Calculated properties

| Crystal | Space group | System | Functional | Remark | Result | expt. |
|---|---|---|---|---|---|---|
| Ca<sub>2</sub>Ir<sub>4</sub>ZnSi<sub>3</sub> | P-4m2 | - | vdW-DF3-opt2 | - | electronic density of states near the Fermi level (within about 0.2 eV) 0.318 states/eV per atom | - |
| K<sub>2</sub>ZnH<sub>4</sub> | I4/mmm | - | HSE06@PBE | - | theoretical min. direct gap 3.766 eV | - |
| SrPdAl | P-62m | - | r2SCAN | - | c<sub>33</sub> 115.0 GPa; c<sub>44</sub> 36.19 GPa; Poisson's ratio (Hill) 0.361; aggregate compressional wave velocity V<sub>P</sub> 3.999 km/s; polycrystalline transverse sound velocity 1.866 km/s; θ<sub>D</sub>^el 221.8 K | - |
| MgNi2O3 | Cmmm | - | PBEsol | - | volumetric mass density 5.404 g cm⁻³; mean NN distance 1.906 Å; unit-cell edge length a 3.774 Å; lattice constant b 10.77 Å; unit cell dimension c 2.869 Å; avg. NN distance at the Ni site (4 neighbors) 1.872 Å | - |
| Ta<sub>3</sub>Co<sub>5</sub> | Cmmm | - | v2-sregTM | - | electronic density of states near the Fermi level (within about 0.2 eV) 0.896 states/eV per atom | - |
| YTaN<sub>2</sub> | P3m1 | P3m1 chemical order, 12% hetero-pairs | PBEsol | - | E<sub>form</sub> -1.41 eV per atom | - |
| B<sub>7</sub>N<sub>4</sub>P<sub>3</sub> | I-4m2 | ε_[100] = +2%, uniaxial | PBEsol | - | m<sub>e</sub>* 0.32 m₀ | - |
| Mg3In2Pb3 | Immm | - | PBEsol | - | electronic density of states near the Fermi level (within about 0.2 eV) 0.413 states/eV per atom | - |
| Ga<sub>2</sub>B<sub>6</sub>N<sub>5</sub>P<sub>3</sub> | P3m1 | - | r2SCAN | - | E<sub>form</sub> -0.37 eV per atom | - |
| TiCo<sub>6</sub>Al<sub>5</sub> | Cmmm | - | r2SCAN+rVV10 | - | E<sub>form</sub> -0.53 eV per atom | - |
| FeCo<sub>9</sub>Pd<sub>2</sub> | P3m1 | in the unit cell of FeCo<sub>9</sub>Ni<sub>2</sub> | r2SCAN | - | net magnetization 1.57 μB per atom | - |
| CuBC<sub>4</sub>N<sub>4</sub> | P-43m | under biaxial strain of +2% in the (110) plane | B3LYP | doubtful: the step to a band edge, which was taken from another method's bands, may not hold here | theoretical min. direct gap 5.194 eV | - |
| Au<sub>2</sub>ZnGa<sub>3</sub> | Pn-3m | - | HSE06 | without LO-TO splitting | highest-frequency Γ mode without LO–TO splitting 184 1/cm | - |
| Al<sub>2</sub>SnTe | I-42d | - | r2SCAN | doubtful | m<sub>e</sub>* 0.33 m₀ | - |
| CdSnAsP | Ama2 | C2 order with 58% unlike pairs | HSE06 | doubtful: it includes the strain energy of another functional's geometry | E<sub>form</sub> -0.15 eV per atom | - |
| CoNi4 | I4/m | +3% shear strain between [110] and [001] | HISS | - | net magnetization 0.97 μB per atom | - |
| CsBrF<sub>2</sub> | R-3m | - | HSE06 | - | theoretical energy gap 4.76 eV | - |
| WV<sub>2</sub>O<sub>6</sub> | P4<sub>2</sub>/mnm | ε_[100] = -0.75%, uniaxial | PBEsol | - | electronic density of states near the Fermi level (within about 0.4 eV) 0.565 states/eV per atom; spin polarization near E<sub>F</sub> 45.62 %; highest spin magnetic moment among all atomic sites 1.270 μB; strain energy per atom 0.253 meV/atom; uniaxial stress (+ tensile, − compressive) -1.072 GPa | unstrained WV2O6 (P42/mnm): ordered moment = 0.9 μB (for V, neutron powder diffraction) |
| Co<sub>2</sub>MnGa | P4/mmm | P4/mmm chemical order, 67% hetero-pairs | SOGGA | doubtful: it includes the strain energy of another functional's geometry | E<sub>form</sub> -0.22 eV per atom | Co2MnGa (Fm-3m): formation enthalpy = -120 kJ/mol (powder, 298 K, high-temperature direct synthesis calorimetry) |
| C<sub>6</sub>Al<sub>2</sub>Cl<sub>10</sub>N<sub>2</sub>Te<sub>4</sub> | P-1 | - | HSE06+D3(BJ) | - | theoretical min. direct gap 1.024 eV; hole effective mass (harmonic mean over directions) 1.943 m₀ | - |
| Sc<sub>4</sub>Co<sub>2</sub>NiZn | R-3m | +4.5% [1-100] uniaxial strain, lateral dimensions fixed | MACE-MPA-0 (machine-learned potential) | - | strain energy per atom 15.03 meV/atom; uniaxial stress (+ tensile, − compressive) 6.260 GPa | - |
| FeNi<sub>4</sub>Cu<sub>2</sub> | C2/m | - | PET-OMat-S (machine-learned potential) | - | V/N 11.2 Å³ per atom | - |
| MnFe<sub>2</sub>Ni | P4/mmm | under biaxial strain of -0.8% in the (001) plane | PBEsol | doubtful | V/N 10.4 Å³ per atom | - |
| WIr<sub>4</sub>Ag<sub>3</sub> | I4/mmm | - | HSE06 | - | electronic density of states near the Fermi level (within about 0.2 eV) 0.704 states/eV per atom; Voigt–Reuss–Hill shear modulus 79.78 GPa; Hill-averaged Young's modulus 213.4 GPa; c<sub>11</sub> 318.1 GPa; c<sub>12</sub> 157.2 GPa; c<sub>13</sub> 191.6 GPa | - |
| FeGaO<sub>4</sub> | I4<sub>1</sub>md | under biaxial strain of +0.8% in the (001) plane | r2SCAN | - | highest spin magnetic moment among all atomic sites 2.301 μB; strain energy per atom 1.368 meV/atom; mean in-plane stress (negative in compression) 2.842 GPa | - |
| W<sub>2</sub>Ru<sub>5</sub>Al | Amm2 | - | PET-OMat-S (machine-learned potential) | - | V/N 14.4 Å³ per atom | - |
| Ba<sub>2</sub>Ni<sub>2</sub>Al | Immm | - | MACE-MPA-0 (machine-learned potential) | - | B<sub>0</sub> 26 GPa | - |
| Ti<sub>2</sub>PtNiCu<sub>2</sub>Al<sub>2</sub> | P-4m2 | - | rVV10 | - | V/N 14.1 Å³ per atom | - |
| TiNb<sub>11</sub> | Cmmm | ε_[100] = -2%, uniaxial | PBEsol | - | electronic density of states near the Fermi level (within about 0.4 eV) 1.431 states/eV per atom | - |
| delafossite LaCuO<sub>2</sub> | - | +1.6% biaxial strain parallel to (10-10), zero out-of-plane strain | PBEsol | doubtful | hole effective mass (harmonic mean over directions) 2.014 m₀ | - |
| CoMnO2F2 | Cmmm | on the lattice of CrMnO2F2 | r2SCAN+rVV10 | doubtful | electronic density of states near the Fermi level (within about 0.2 eV) 0.311 states/eV per atom; spin polarization near E<sub>F</sub> 10.85 % | - |
| TbTlS<sub>2</sub> | R-3m | - | PBEsol | - | V/N 25.1 Å³ per atom | - |